| compound | symmetry | system | experiment | method | remark | result |
|---|---|---|---|---|---|---|
| ZrSiC2 | R3m | Ga substituting for Si, 1 in 7 | - | r²SCAN | - | substitution energy 1.54 eV |
| Ga₂CO (112̄0) surface | P3m1 | 8.3 Å thick layer | - | WC | doubtful: it includes the strain energy of another functional's geometry | surface energy 1.29 J/m² |
| BaZnAsF | P4/nmm | neutral V(As) center, 32-atom supercell, elemental reference states | - | PET-OMat-S (machine-learned potential) | - | formation energy 2.24 eV |
| alpha-W | - | - | a = 3.16 Å (bcc, pyrolytic deposit) | GGA-PBEsol | - | lattice constant a 3.154 Å |
| CuPt-ordered InGaAs₂ | R3m | - | - | GGA-PBEsol | - | lattice constant a 4.155 Å; lattice constant c 20.46 Å |
| fcc Ir | Fm-3m | - | volume 14.15 Å³/atom (diffraction) | r²SCAN | - | volume 14.2 Å³ per atom |
| δ-WN | P-6m2 | (11-20) surface, 10.0 Å film | - | GGA-PBE | - | mean distance to the nearest neighbour 2.154 Å; distance between the film's outermost nuclei 8.476 Å; shortest distance between two atoms 2.108 Å |
| TaMo₂Cu₂Al₆ | Cm | neutral V(Al) center (next to 6 Al, 2 Cu, 3 Mo and 1 Ta), 33-atom supercell, elemental reference states | - | PET-MAD-S 1.6 (machine-learned potential) | - | formation energy 2.31 eV |